Computed values

FeCo$_4$ intermetallic in C2/m was studied in PET-OMat-S (machine-learned potential), where its cell volume per atom equals 11.0 Å³ per atom. PdAuBi$_8$ intermetallic in C222 (-2% biaxial strain parallel to (100)) was studied in DFT (PBEsol), where its cell volume per atom equals 27.8 Å³ per atom. Within DFT (PBEsol), TaNbO$_5$ (tantalum niobium oxide) in Pmn2$_1$ (under uniaxial strain of -1.5% in the [001] direction) is found to have a cell volume per atom of 13.8 Å³ per atom. Ga$_4$PAs$_2$Sb in Pm (-1.5% biaxial strain parallel to (100)) was studied in GFN1-xTB (tight binding), where its cell volume per atom equals 24.3 Å³ per atom. NbTaAs$_2$P$_2$ in Cm (under uniaxial strain of +2% in the [001] direction) was studied in SevenNet-0 (machine-learned potential), where its cell volume per atom equals 17.6 Å³ per atom. VMg$_2$P$_2$O$_9$ in I4cm was studied in PBE+U, where its cell volume per atom equals 13.3 Å³ per atom. Within r2SCAN+D3(BJ), PHF$_2$ in P2$_1$2$_1$2$_1$ (external pressure of 1.5 GPa) is found to have a cell volume per atom of 11.2 Å³ per atom. Experimentally, WC (P-6m2) has a volume of 10.38 Å³/atom (300 K, diffraction). WC (tungsten carbide) in P6$_3$mc was studied in PET-OMat-S (machine-learned potential), where its cell volume per atom equals 12.9 Å³ per atom. Measurements on unstrained NaNbO3 (Pbcm) find a volume of 11.89 Å³/atom (diffraction). NaNbO3 in Amm2 (-2% uniaxial strain along [010]) was studied in DFT (PBEsol), where its cell volume per atom equals 12.3 Å³ per atom. Experimentally, PbTiO3 (P4mm) at ambient pressure has a volume of 12.62 Å³/atom (298 K, diffraction). cubic PbTiO3 in Pm-3m (at 8 GPa) was studied in PET-MAD-S 1.6 (machine-learned potential), where its cell volume per atom equals 11.7 Å³ per atom. Ge$_2$SbGaTe$_5$ in P3m1 was studied in rev-vdW-DF2, where its cell volume per atom equals 28.4 Å³ per atom. TiMoRu$_3$Co$_3$ intermetallic in P-4m2 was studied in DFT (PBEsol), where its cell volume per atom equals 12.5 Å³ per atom. Fe$_8$Co$_5$Ni$_3$ intermetallic in P2/m (+1.6% biaxial strain parallel to (001)) was studied in MACE-MPA-0 (machine-learned potential) (remark: doubtful: it relaxed to a cell whose proportions differ from the given one's by over 8%), where its cell volume per atom equals 11.9 Å³ per atom. Within PBE+D3(BJ), NbMoS$_2$Se$_2$ in P-6m2 is found to have a cell volume per atom of 19.1 Å³ per atom. InScNAs in P3m1 was studied in DFT (PBE), where its cell volume per atom equals 20.8 Å³ per atom. Within DFT (PBEsol), Sr$_4$RuIrO$_8$ (strontium ruthenium iridium oxide) in C2/m (-3% biaxial strain parallel to (010)) is found to have a cell volume per atom of 13.1 Å³ per atom. Within MACE-MPA-0 (machine-learned potential), Ta$_3$W$_2$C$_5$ (tantalum tungsten carbide) in R-3m is found to have a cell volume per atom of 10.9 Å³ per atom. Within SevenNet-0 (machine-learned potential), Sr2HfTiO6 in Amm2 (-1.6% biaxial strain in the (010) plane) is found to have a cell volume per atom of 13.2 Å³ per atom. AlMoPt2 in Pmm2 was studied in DFT (r2SCAN), where its cell volume per atom equals 14.9 Å³ per atom. Within PET-OMat-S (machine-learned potential), Hf$_2$CoNi$_2$Si$_4$ (hafnium cobalt nickel silicide) in Imm2 is found to have a cell volume per atom of 15.5 Å³ per atom. Measurements on SnWO4 (Pnna) find a volume of 13.65 Å³/atom (diffraction). orthorhombic SnWO$_4$ was studied in CHGNet 0.3.0 (machine-learned potential), where its cell volume per atom equals 14.4 Å³ per atom. When Co3Ta (Pm-3m) is measured, the volume is 12.36 Å³/atom (diffraction). γ′-Co$_3$Ta was studied in DFT (PBEsol), where its cell volume per atom equals 11.6 Å³ per atom. Within DFT (PBEsol), MgMnO$_2$ (magnesium manganese oxide) in P4/mmm (remark: not the ground state) is found to have a cell volume per atom of 10.2 Å³ per atom. Experimentally, ScCd3 (P63/mmc) at ambient pressure has a volume of 21.05 Å³/atom (diffraction). ScCd3 in Fm-3m (at 3 GPa) was studied in DFT (PBEsol), where its cell volume per atom equals 19.5 Å³ per atom.